Computed values

With r2SCAN, we obtain for TaWMoN3 (space group R3) (+3% equibiaxial strain in (0001)) a strain energy of 37.71 meV/atom and a mean biaxial stress (tension positive) of 18.61 GPa.
Calculations on Ge5Sn3 (space group P3m1) (-2.4% uniaxial strain along [0001]) with PET-OMat-S (machine-learned potential) yield a strain energy of 5.051 meV/atom and a uniaxial stress (+ tensile, − compressive) of -2.350 GPa.
With PBE, we obtain for Na3VO4 (space group I-42m) (remark: doubtful) a hole conductivity effective mass (directional harmonic mean) of 8.364 m_e.
Calculations on CdZnSeTe (space group P3m1) with PBEsol yield a unit cell dimension a of 4.256 Å, a c lattice constant of 7.110 Å, a D_calc of 5.723 g cm⁻³ and a mean distance to the closest neighbouring atom of 2.582 Å.
Calculations on ordered Ta2.5Nb2.5Si3 (space group I-4) with MACE-MPA-0 (machine-learned potential) yield a Voigt–Reuss–Hill shear modulus of 133.7 GPa, a VRH-averaged elastic modulus E of 342.2 GPa, an elastic stiffness c11 of 460.3 GPa, an elastic stiffness c12 of 140.0 GPa, an elastic stiffness c13 of 187.0 GPa and an elastic stiffness c33 of 381.3 GPa.
With LDA, we obtain for ordered TlGaSe0.5Te1.5 (space group Fmm2) (+1% equibiaxial strain in (100)) an average volume per atom of 28 Å3/atom.
With EAM (force field), we obtain for TiCu (space group R-3m) (remark: doubtful: it relaxed to a cell whose proportions differ from the given one's by over 8%) an average volume per atom of 15 Å3/atom. Experimentally, TiCu (P4/mmm) has a volume of 14.08 Å³/atom (diffraction).
With MACE-MPA-0 (machine-learned potential), we obtain for Pt3GeSi (space group Cmcm) a heat of formation of -0.5 eV atom⁻¹.
Calculations on ordered Hf0.5Ti0.5O2 (space group Cmmm) with SevenNet-0 (machine-learned potential) yield a heat of formation of -3.3 eV atom⁻¹. When HfTiO4 (orthorhombic alpha-PbO2 type, disordered, Pbcn) is measured, the formation enthalpy is -2034 kJ/mol, or -3.513 eV/atom (powder, 298 K, oxide-melt solution calorimetry with tabulated oxide enthalpies).
Calculations on MgHfO3 (space group P4mm) with SCAN yield an average electron effective mass of 0.42 m_e.
With PBEsol, we obtain for GeWO5 (space group Amm2) a heat of formation of -1.8 eV atom⁻¹.
Calculations on Ru4GeSi3 (space group Pm) with PBEsol yield a heat of formation of -0.5 eV atom⁻¹.
With SevenNet-0 (machine-learned potential), we obtain for Ga2O3 (space group R-3) an average volume per atom of 11 Å3/atom. Measurements on Ga2O3 (C2/m) find a volume of 10.44 Å³/atom (273 K, diffraction).
With PBEsol, we obtain for Ti2Mo2CN3 (space group Imm2) (shear strain of +6.75% between the [001] and [100] directions) a mean distance to the closest neighbouring atom of 2.115 Å, a shortest N–neighbor distance in the first coordination shell of 2.108 Å and a largest N–ligand distance in the first coordination shell of 2.205 Å.
Calculations on InAl2As3 (space group P3m1) (on the lattice of InAl2P3) with HSE06@PBE yield a theoretical Eg (direct) of 2.110 eV.
Calculations on Er2TcCo3 (space group P6_3/mmc) with PBE yield a heat of formation of -0.2 eV atom⁻¹.
Calculations on GaAlAsP (space group Cm) with r2SCAN yield a hole conductivity effective mass (directional harmonic mean) of 0.255 m_e.
Calculations on ZrO2 (space group P4_2/nmc) (-1.5% equibiaxial strain in (001)) with PBE0@PBE yield a theoretical band gap Eg of 6.9 eV. When unstrained ZrO2 (tetragonal, P42/nmc) is measured, the band gap is 5.8 eV.
With PET-OMAD-S (machine-learned potential), we obtain for SnSi2C3 (space group Cmc2_1) a heat of formation of 0.1 eV atom⁻¹.
With HSE06@PBE, we obtain for Zn6S5Se (space group P3m1) (+0.75% equibiaxial strain in (0001)) a theoretical Eg (direct) of 2.733 eV.
With PBEsol, we obtain for ordered Cd0.8Hg0.2S (space group P3m1) an average volume per atom of 25 Å3/atom.
With PBE, we obtain for RbYCr2O6 (space group P4/mmm) a unit cell dimension a of 3.896 Å, a c lattice constant of 7.424 Å, a D_calc of 5.516 g cm⁻³ and a mean distance to the closest neighbouring atom of 2.055 Å.
Calculations on MnFe (space group P4/mmm) (-3% equibiaxial strain in (100)) with MEAM (force field) yield a lowest zone-center optical phonon frequency (negative if imaginary) of 140.9 cm^-1.
With r2SCAN, we obtain for Ba2RuTaO6 (space group Fm-3m) an electronic DOS in a window of about ±0.2 eV centered on the Fermi energy of 0.337 states/eV per atom, a spin polarization near the Fermi level of -99.83 % and a max. atomic spin moment ms of 0.783 Bohr magnetons.
With PBE, we obtain for BaTi2O5 (space group C2/m) (-1.5% equibiaxial strain in (001)) a hole conductivity effective mass (directional harmonic mean) of 4.702 m_e, a strain energy of 4.235 meV/atom and a mean biaxial stress (tension positive) of -3.363 GPa.
With TPSS, we obtain for 6H-GeC (P63mc starting geometry (form 2)) a theoretical Eg (direct) of 3.436 eV.
With PBE, we obtain for B82 Ni2In a unit cell dimension a of 4.320 Å, a c lattice constant of 5.258 Å, a D_calc of 9.076 g cm⁻³, a mean distance to the closest neighbouring atom of 2.539 Å, a shortest In–neighbor distance in the first coordination shell of 2.494 Å and a largest In–ligand distance in the first coordination shell of 2.819 Å. When it is measured, a = 4.19, c = 5.16 Å (B8_2).
With HSE03, we obtain for Mg2GeZnO4 (space group R3m) (in the unit cell of Mg2CdZnO4) a theoretical Eg (direct) of 2.957 eV.
With PBEsol, we obtain for MgZnO2 (space group R-3m) (-1.5% uniaxial strain along [11-20]) an average volume per atom of 9 Å3/atom.
With PBE, we obtain for PtPd2CoSi4 (space group Pm) an average volume per atom of 14 Å3/atom.
Calculations on TaO2 (space group I41/amd) (at 6 GPa) with r2SCAN (remark: doubtful: it includes the strain energy of another functional's geometry) yield an enthalpy referenced to the rutile-type (P4₂/mnm) polymorph of 29.69 meV/atom.
Calculations on wurtzite InSb (space group P6_3mc) with r2SCAN+D3(BJ) yield a Debye temperature from elastic constants of 202.4 K. When InSb (F-43m) is measured, the Debye temperature is 203 K (referred to 0 K).